Calculated properties

formula  space group  case  theory  remark  result  lab value
trigonal calcium scandium hafnium oxide Ca$_3$Sc$_2$HfO$_9$  P$\bar{3}$m1  -  r²SCAN  -  E$_{form}$ -3.14 eV/atom  -
W2ReTe4Se2  P3m1  -  LDA  -  calculated bandgap 0.00 eV  -
Cu3IrIn8  Pm-3m  -  HSE06  -  V/N 21.3 Å^3/atom  -
trigonal strontium magnesium phosphide SrMg$_5$P$_4$  P$\bar{3}$m1  -  HSEsol  -  calculated min. direct gap 2.575 eV  -
trigonal Cd$_2$ZnS$_2$Se  P3m1  -  HSE06@PBE  -  calculated min. direct gap 1.572 eV  -
IrRhCoCu  P3m1  -  PBEsol  -  E$_{form}$ 0.07 eV/atom  -
NiAuSb4  P4/mmm  -  r²SCAN  -  calculated density 8.527 g/cm³; average nearest-neighbor distance 2.813 Å; lattice parameter a 4.625 Å; unit-cell edge length c 6.761 Å; average Sb-site bond length (9 nearest neighbors) 3.073 Å  -
SrAg4Zn  P-6m2  -  HISS  doubtful  mean density of states in a window of roughly ±0.2 eV centred on E$_F$ 0.377 states/eV per atom  -
monoclinic Ru$_2$GeSi  P2$_1$  -  r²SCAN+rVV10  -  calculated bandgap 0.20 eV  RuSi0.5Ge0.5 (alloy, P213): band gap = 0.2 eV (electrical transport)
monoclinic C$_{14}$H$_8$Se$_2$  P2$_1$/c  -  PBEsol+D3(BJ)  doubtful  reciprocal of the direction-averaged inverse hole effective mass 3.590 mₑ  -
FeCo2PtN  P4/mmm  at 6 GPa  PBEsol  -  V/N 10.4 Å^3/atom  -
orthorhombic Al$_4$GaNP$_4$  Imm2  ε_[001] = -2%, uniaxial  PBEsol+D3(BJ)  -  reciprocal of the direction-averaged inverse hole effective mass 0.459 mₑ  -